Computed values

Zr2NbN3 [Immm] was studied in LDA (remark: doubtful: it includes the strain energy of another functional's geometry), where its formation energy equals -1.90 eV/atom.
Within PET-OMat-S (machine-learned potential), rhombohedral GaNiSb [#166] is found to have a volume of 18.4 Å³/atom.
Within PBEsol, tetragonal GaZn$_{2}$CuTe$_{4}$ [#121] (+1.6% biaxial strain in the (100) plane, other dimensions held) is found to have a calculated band gap of 0.54 eV.
tetragonal Al$_{2}$Ir$_{2}$LaB [#123] was studied in RPA@r2SCAN, where its formation energy equals -0.69 eV/atom.
Within r2SCAN, hexagonal SnCuZr [#186] (+1% biaxial strain in the (0001) plane) is found to have a lowest optical phonon at the zone centre (negative if imaginary) of 93.52 cm⁻¹.
NaMg2AlTe4 [I-42m] (at 1.5 GPa) was studied in PBEsol, where its volume equals 31.5 Å³/atom.
Within SCAN+rVV10, monoclinic ZnCu$_{2}$SiS$_{2}$Te$_{2}$ [#5] (+0.75% biaxial strain in the (001) plane) is found to have a volume of 21.6 Å³/atom.
Within r2SCAN, rhombohedral AlBN$_{2}$ [#160] (at 3 GPa) is found to have a change in volume of -1.128 %.
Within r2SCAN, CdSbP [I212121] is found to have a volume of 26.6 Å³/atom.
trigonal TiV$_{3}$C$_{2}$Ge$_{2}$ [#156] was studied in PBEsol, where its bulk modulus equals 193 GPa.
Within HSE06, wurtzite H$_{4}$NF (at 9 GPa) is found to have a volume of 7.6 Å³/atom. Measurements on H4NF (P63mc) at ambient pressure find a volume of 10.17 Å³/atom (diffraction).
Within PBEsol, tetragonal SnCd$_{3}$Te$_{4}$ [#121] is found to have a lowest optical phonon at the zone centre (negative if imaginary) of 24.16 cm⁻¹, a mean electronic relative permittivity of 9.761 and a long-wavelength refractive index (mean over directions) of 3.124.
Within r2SCAN, rhombohedral CdMgSeTe [#160] (at 1 GPa) is found to have a volume of 30.1 Å³/atom.
tetragonal MoTa$_{2}$Si$_{2}$ [#127] was studied in PBEsol, where its phonon-limited resistivity at 300 K equals 44.8 μΩ cm.
Within PET-MAD-S 1.6+D3(BJ) (machine-learned potential), Zn3SSe2 [I-4m2] (+0.8% biaxial strain in the (001) plane) is found to have an energy relative to the unstrained cell of 0.706 meV/atom and a mean in-plane stress, positive in tension of 0.660 GPa.
monoclinic Ga$_{5}$P$_{2}$AsBi$_{2}$ [#5] was studied in PET-OMat-S (machine-learned potential), where its lowest optical phonon at the zone centre (negative if imaginary) equals 60.06 cm⁻¹.
Within AM05, half-Heusler IrTiSb (-1.2% uniaxial strain along [110]) is found to have a calculated band gap of 0.74 eV. As measured, unstrained IrTiSb (F-43m) has an optical gap of 2.4 eV (diffuse reflectance).
delafossite CoPdO$_{2}$ (at 10 GPa) was studied in r2SCAN, where its volume equals 9.8 Å³/atom.
Within PBEsol, rhombohedral Al$_{2}$In$_{5}$P$_{4}$As$_{3}$ [#160] (+1.6% biaxial strain in the (0001) plane) is found to have a lowest optical phonon at the zone centre (negative if imaginary) of 29.16 cm⁻¹.
Zr8Co2NiPd [P422] was studied in LDA, where its volume equals 17.6 Å³/atom.
tetragonal Ni$_{2}$PtW [#119] was studied in HSE06, where its calculated band gap equals 0.00 eV.
Within r2SCAN, NaLiMg2I6 [Cm] is found to have a formation energy of -1.41 eV/atom.
Within HSE06, orthorhombic MoVTi$_{2}$N$_{2}$ [#44] (-3% uniaxial strain along [001], other dimensions held) is found to have a density of states within about 0.2 eV of the Fermi level of 0.407 states/eV per atom, an energy relative to the unstrained cell of 9.471 meV/atom and a uniaxial stress, positive in tension of -9.172 GPa.
AlRhF6 [R-3] was studied in r2SCAN+D3(BJ)-ATM, where its volume equals 11.0 Å³/atom.